{"formula": "CoPd", "sg": "Cmmm, No. 65", "xc": "PBEsol", "longest distance from Co to its first shell of neighbours [Å]": 2.663}
{"formula": "Sr2HfRuO6", "sg": "C2/m, No. 12", "xc": "r²SCAN+rVV10", "net moment [μB/atom]": 0.20}
{"formula": "MgHgAsBr", "sg": "R3m, No. 160", "xc": "PET-OMat-S (machine-learned potential)", "energy of formation [eV/atom]": -0.48}
{"formula": "MgZn2O3", "sg": "P21/m, No. 11", "xc": "PBE", "energy of formation [eV/atom]": -1.74}
{"formula": "Janus SnSSe", "sg": "P3m1", "case": "at 2 GPa", "xc": "GW (G0W0 from PBE)", "calculated band gap [eV]": 1.13, "observed": "SnSSe (alloy, P-3m1): band gap = 1.59 eV (nanostructure, diffuse reflectance)"}
{"formula": "CoCu3", "sg": "P-6m2, No. 187", "xc": "WC", "density of states within about 0.2 eV of the Fermi level [states/eV per atom]": 0.621, "mean Fermi velocity [10⁵ m/s]": 4.411, "spin polarisation near the Fermi level [%]": -44.58, "largest spin moment on one atom [μB]": 1.531}
{"formula": "Cs2CdSeSO6", "sg": "R-3m, No. 166", "case": "R-3m order with 100% unlike pairs", "xc": "PBEsol", "calculated band gap [eV]": 3.32}
{"formula": "RuCuAl2", "sg": "Cmme, No. 67", "xc": "MACE-MPA-0 (machine-learned potential)", "remark": "without LO-TO splitting", "top optical phonon [cm-1]": 462}
{"formula": "beta-indium monoselenide", "case": "-1.5% biaxial strain in the (0001) plane", "xc": "PBE+D3", "mean electron mass [m_e]": 0.09, "observed": "unstrained InSe (phase not stated): electron mass = 0.143 m_e"}
{"formula": "ordered Sn0.2Si0.8", "sg": "Cm, No. 8", "xc": "MACE-MPA-0 (machine-learned potential)", "volume [Å³/atom]": 23.2}
{"formula": "antiperovskite Co3SnC", "case": "-2.4% biaxial strain in the (001) plane", "xc": "PBEsol", "density of states within about 0.2 eV of the Fermi level [states/eV per atom]": 0.854, "spin polarisation near the Fermi level [%]": -0.82, "largest spin moment on one atom [μB]": 0.564}
{"formula": "SrBeTiPb2", "sg": "P4/nmm, No. 129", "case": "+1.5% biaxial strain in the (001) plane, other dimensions held", "xc": "MS2", "spin polarisation near the Fermi level [%]": 22.11}
{"formula": "ordered PtGe0.25Si0.75", "sg": "Pm, No. 6", "case": "on the lattice of Ni4GeSi3", "xc": "r²SCAN", "density of states within about 0.2 eV of the Fermi level [states/eV per atom]": 0.199}
{"formula": "beta-manganese dioxide", "case": "+1.2% biaxial strain in the (001) plane", "xc": "PBEsol", "net moment [μB/atom]": 0.00}
{"formula": "CsSbP2O8", "sg": "P-3, No. 147", "case": "-0.8% uniaxial strain along [0001]", "xc": "PBEsol", "lattice constant a [Å]": 4.860, "lattice constant c [Å]": 9.134, "density [g/cm³]": 3.952, "mean distance to the nearest neighbour [Å]": 1.705, "shortest distance from Cs to its first shell of neighbours [Å]": 3.106, "longest distance from Cs to its first shell of neighbours [Å]": 3.106, "observed": "unstrained CsSbP2O8 (P-3): a = 4.825, c = 9.226 Å (293 K, diffraction)"}
{"formula": "ordered Si0.5Ge0.5", "sg": "P-6m2, No. 187", "case": "-1.5% biaxial strain in the (10-10) plane", "xc": "LDA", "lowest optical phonon at the zone centre (negative if imaginary) [cm⁻¹]": 59.88}